Computed values

With RPBE, we obtain for Cu3V2Sb4 [P63/mmc] (-1.5% uniaxial strain along [1-100]) a density of states N(E) averaged over approximately EF ± 0.4 eV of 0.496 states/eV per atom, a total energy per atom referenced to zero strain of 1.919 meV/atom and a longitudinal stress in uniaxial tension (+) or compression (−) of -2.039 GPa.
Calculations on LaYCuS4 [I4mm] (at 10 GPa) with PBEsol yield a volume of 18.0 Å³/atom.
With PBE, we obtain for calcite-type ZnCO3 (at 15 GPa) a directionally averaged hole effective mass (harmonic mean) of 1.609 m0.
Calculations on monoclinic SnGe3Se3Te [#6] with GW (G0W0 from PBE) yield a calculated energy band gap of 0.51 eV.
With PBEsol, we obtain for PtSi5C5Sn [P3m1] (+1.6% uniaxial strain along [1-100]) an average lateral strain of -0.322 %.
With HSE06@PBE, we obtain for rhombohedral Al4C3 (-1.6% biaxial strain in the (0001) plane) a calculated lowest direct band-gap energy E_dir of 3.020 eV.
With PW91, we obtain for monoclinic NaLiGe2 [#5] (remark: doubtful: it includes the strain energy of another functional's geometry) a formation energy from the elements of -0.10 eV per atom.
With PBEsol+D3, we obtain for hexagonal In2TeSe [#187] (remark: doubtful: it includes the strain energy of another functional's geometry) a formation energy from the elements of -0.37 eV per atom.
With r²SCAN, we obtain for layered perovskite KLaTiO4 (-0.8% biaxial strain in the (001) plane) a volume of 14.1 Å³/atom. Experimentally, unstrained KLaTiO4 (P4/nmm) has a volume of 14.20 Å³/atom (298 K, diffraction).
Calculations on orthorhombic In3AsSb2 [#44] (+1.5% biaxial strain in the (001) plane) with PBEsol yield an a of 4.581 angstrom, a b lattice parameter of 13.73 angstrom, a length of lattice vector c of 6.250 angstrom, a ρ_calc of 5.599 g/cm^3, a mean nearest-neighbour distance of 2.713 angstrom and a shortest bond length from In to its first coordination sphere of 2.650 angstrom.
Calculations on cubic Ca2FeH6 [#225] with PBE yield a K0 of 60 GPa.
Calculations on SiIn [I-4m2] with PET-MAD-S 1.6 (machine-learned potential) yield a volume of 21.1 Å³/atom.
Calculations on double perovskite Ba2CoMoO6 with PBE yield a ρ_calc of 6.540 g/cm^3, a mean nearest-neighbour distance of 2.149 angstrom, an a of 8.111 angstrom and an average distance from the Co site to its 6 nearest neighbors of 2.107 angstrom. Experiment gives it a = 8.088 Å (295 K, powder X-ray diffraction).
Calculations on TiNbO4 [I-4m2] (+0.8% uniaxial strain along [110]) with r²SCAN yield a density of states N(E) averaged over approximately EF ± 0.2 eV of 0.421 states/eV per atom, a spin polarisation in the vicinity of the Fermi level of 78.16 %, a maximum local spin moment of 0.506 μB, a total energy per atom referenced to zero strain of 0.288 meV/atom and a longitudinal stress in uniaxial tension (+) or compression (−) of 0.988 GPa.
With LDA, we obtain for Ge3N4 [P31c] a calculated energy band gap of 2.39 eV.
With PBE, we obtain for tetragonal LaFePtSn2 [#119] a magnetization M of 0.52 μB per atom.